Calculated properties

NaPt2 (Fd-3m), on the lattice of CaPt2 by PBE => computed band gap 0.00 eV
Li$_2$BiSbS$_4$ (Pmma), external pressure of 0.5 GPa by PBE => computed band gap 0.00 eV
Sn₂RbAsBr₂ (P-6m2, #187) by PW91 => computed band gap 0.00 eV
AgGaSeTe (P3m1), with the lattice vectors of InGaSeTe by PBE+D3(BJ) => computed band gap 0.00 eV
InGaS$_2$, nanosheet by PBEsol => computed band gap 1.94 eV
wurtzite GaAs (P6$_3$mc), under uniaxial strain of -0.75% in the [0001] direction by PBE (remark: doubtful: the gap is so narrow that the bands may be crossed or inverted) => computed band gap 0.13 eV [lab value: unstrained GaAs (F-43m): band gap 1.42 eV (298 K, direct)]
MgCdZn$_2$O$_4$ (P3m1), +2.25% (11-20) biaxial strain, out-of-plane dimension fixed by PBE => computed band gap 0.49 eV
Ge$_2$Si (Imm2) by PBE => computed band gap 0.48 eV
GaAlBi$_2$ (P-4m2), shear strain of +3% between the [100] and [001] directions by PBEsol => computed band gap 0.00 eV
Hf$_2$ZrSnO$_8$ (I-42m) by HSE06@PBE => computed band gap 5.56 eV
Si$_3$Ge$_7$ (Cm) by HSE03 => computed band gap 0.87 eV
ScGe$_2$SbTe$_5$ (P3m1), +2.4% (0001) biaxial strain, out-of-plane dimension fixed by rev-vdW-DF2 => computed band gap 0.41 eV
TiSi$_3$O$_8$ (P-4m2) by PBEsol => computed band gap 4.23 eV
LiGaMo$_2$O$_8$ (P-1) by HSE06 => computed band gap 5.03 eV
Li$_2$TaNbO$_6$ (R-3), under uniaxial strain of +2.4% in the [0001] direction by optB88-vdW (remark: doubtful: the k-points may have missed a band edge, or a crossing of bands) => computed band gap 2.92 eV
hexagonal FeSe (P63/mmc) by HSE06 => computed band gap 0.00 eV
LaYGa$_2$O$_6$ (R32), external pressure of 15 GPa by PBE => computed band gap 4.29 eV
4H-SnSe$_2$ (P6$_3$mc) by GW (G₀W₀@PBE) => computed band gap 0.62 eV [lab value: SnSe2 (P-3m1): band gap 1.03 eV]
LiGaSe2 (Fdd2) by HSE06@PBE => computed band gap 2.85 eV [lab value: LiGaSe2 (Pna21): band gap 3.13 eV (295 K, optical transmittance)]
Cs$_3$TaNb$_2$O$_9$ (Cm), with the lattice vectors of Rb$_3$TaNb$_2$O$_9$ by HSE06@PBE => computed band gap 3.90 eV
SrPtIn$_2$ (Cmcm), shear strain of +4.5% between the [001] and [100] directions by LDA (VWN) => computed band gap 0.00 eV
MoNi$_2$Al (Fm-3m) by r2SCAN => computed band gap 0.00 eV
TaSi (Cmmm), with the lattice vectors of ZrSi by LDA => computed band gap 0.00 eV
SnSiC$_2$ (P-4m2), (100) plane strained biaxially by +0.5% by GW (G₀W₀@PBE) => computed band gap 1.63 eV
MgPb$_2$O$_3$ (P4mm) by HSE06@PBE => computed band gap 2.66 eV
orthorhombic Ca$_2$Ge, (001) plane strained biaxially by -1.5% by SCAN => computed band gap 0.50 eV
NbZrGe$_2$O$_8$ (P-4m2), external pressure of 3 GPa by PBEsol => computed band gap 0.00 eV
LaSb$_2$ (Cmce), (001) plane strained biaxially by +1.2% by PBE => computed band gap 0.00 eV [lab value: unstrained LaSb2 (Cmce): band gap 0 eV (a metal, no gap)]
CoNi$_2$Cu (I-4m2) by PBEsol => computed band gap 0.00 eV
TaNb$_4$N$_5$ (Cm), (001) plane strained biaxially by +3% by PBEsol => computed band gap 0.00 eV
V2WMoS8 (P-6m2), +1.5% biaxial strain in the (0001) plane by RPBE => computed band gap 0.00 eV
quartz-type GaPO$_4$, (0001) plane strained biaxially by +2.4% by HSE06@PBE => computed band gap 6.19 eV [lab value: unstrained GaPO4 (P3121): band gap 7.1 eV]